DFT results

At the DFT-PBEsol level, Zn$_{3}$BeS$_{3}$Se (R3m, rhombohedral) shows a mean atomic volume of 18.7 Å³/atom. At the LAK level, the neutral point defect V$_{In}$ in ZnGaInO$_{4}$ (R3m, rhombohedral) (28-atom simulation cell, with respect to the elemental phases) (remark: doubtful: it includes the strain energy of another functional's geometry) shows a ΔE$_{f}$ of 9.58 eV. At the DFT (r2SCAN) level, B substituting for Ga in zinc-blende GaAs (F-43m) (1 in 16) shows a substitution energy of 1.58 eV. At the HSEsol level, a (001) slab of rutile TiO$_{2}$ (P4$_{2}$/mnm, tetragonal) (slab thickness = 7.4 Å) shows an ionization potential of 6.72 eV. Experimentally, the (001) surface of TiO2 (P42/mnm) has an ionisation energy of 7.36 eV (single crystal, (001) face, photoelectron spectroscopy). According to DFT (LDA), the point defect Ti$_{Sb}$ (site 2 of 4) in ordered Sb$_{2}$S$_{2.5}$Se$_{0.5}$ (P1, triclinic) (sublattice concentration 1/12) (remark: doubtful) has a net spin magnetisation per cell of 0.000 μ_B and a highest spin moment of any atom of 0.000 μ_B. According to DFT (LDA), MgAlScO$_{4}$ (R3m, rhombohedral) has a directionally averaged hole effective mass (harmonic mean) of 1.959 m_0. According to DFT-PBEsol, the neutral point defect S$_{Ta}$ in a sheet of TaS$_{2}$ (S-rich environment, 36 atoms per supercell) (remark: doubtful) has a ΔE$_{f}$ of 0.95 eV. According to DFT-PBE, PdNiGe$_{2}$ (Pmn2$_{1}$, orthorhombic) has a calculated bandgap of 0.00 eV. According to DFT-PBEsol, the neutral point defect V$_{Si}$ (10-fold site) in TaTiSi$_{4}$ (F222, orthorhombic) (36-atom simulation cell) has an average outward displacement of the defect's nearest neighbors of -0.035 angstrom and a displacement d$_{max}$ of the most displaced host atom of 0.137 angstrom. According to DFT-PBEsol, the neutral point defect V$_{Ta}$ (site 2 of 2) in TaC (P6$_{3}$mc, hexagonal) (32-atom simulation cell) has a density of electronic states g(E) within roughly 0.4 eV on either side of the Fermi level of 0.382 states/eV per atom. At the DFT-PBEsol level, a neutral S vacancy in wurtzite ZnS (P63mc) (36-atom cell) shows an average outward displacement of the defect's nearest neighbors of -0.311 angstrom and a displacement d$_{max}$ of the most displaced host atom of 0.527 angstrom. According to SevenNet-0 (machine-learned potential), the (11-20) surface of TaNbN2 (P-6m2) (4.4 Å film) has an E$_{surf}$ of 2.11 J/m2. According to MACE-MPA-0 (machine-learned potential), AuCo$_{3}$ (Pm-3m, cubic) has a mean atomic volume of 12.7 Å³/atom. According to DFT-PBEsol, Al$_{4}$N$_{3}$F$_{3}$ (C2, monoclinic) has an electron effective mass of 0.34 m_0. At the DFT (LDA) level, Sn$_{9}$Se$_{16}$Cl$_{2}$ (R3m, rhombohedral) (widely separated impurity pair) (remark: doubtful: it includes the strain energy of another functional's geometry) shows a pair interaction energy (negative = attractive) of -0.030 eV. According to DFT-PBEsol, the (001) surface of rock-salt ZnO (Fm-3m) (12.8 Å film) has an ionization potential of 5.18 eV. Experimentally, ZnO (P63mc) has an ionisation energy of 7.92 eV. At the DFT-PBEsol level, a (110) slab of alpha-InCuSe$_{2}$ (slab thickness = 4.1 Å) shows an ionization potential of 5.32 eV. When InCuSe2 (I-42d) is measured, the ionisation energy is 5.65 eV (single crystal, (011) face, photoelectron spectroscopy). At the WC level, a (010) slab of ordered Ga$_{0.5}$Al$_{0.5}$Sb (Cm, monoclinic) (slab thickness = 8.4 Å) shows a density of electronic states g(E) within roughly 0.2 eV on either side of the Fermi level of 0.346 states/eV per atom. According to DFT-PBE, a (010) slab of CaSb$_{2}$ (P2$_{1}$/m, monoclinic) (slab thickness = 10.7 Å) has a density of electronic states g(E) within roughly 0.2 eV on either side of the Fermi level of 0.611 states/eV per atom. At the DFT-PBE level, tetragonal InTlSe$_{2}$ (I4/mcm, tetragonal) shows a calculated bandgap of 0.75 eV. Experimentally, InTlSe2 (I4/mcm) has a band gap of 1.2 eV (indirect). According to DFT-PBEsol, 6R-CaSi$_{2}$ has a density of electronic states g(E) within roughly 0.2 eV on either side of the Fermi level of 0.176 states/eV per atom. At the DFT (LDA) level, the (110) surface of YAl2N3 (Cmc21) (10.0 Å film) shows an electron affinity χ of 1.95 eV. According to DFT (LDA), the neutral point defect V$_{O}$ (next to 4 Cr) in a sheet of AlCr$_{3}$O$_{4}$Cl$_{4}$ (24-atom simulation cell) (remark: doubtful) has an ionization potential of 5.60 eV. At the hybrid DFT (HSE06) level, a neutral H vacancy (site 2 of 2) in KNaH2S2 (Pm) (36-atom cell) shows a calculated largest energy gap near the Fermi level of 2.481 eV, a calculated gap between the highest occupied and lowest unoccupied levels of 1.510 eV, a net spin magnetisation per cell of 1 μ_B and a highest spin moment of any atom of 0.686 μ_B.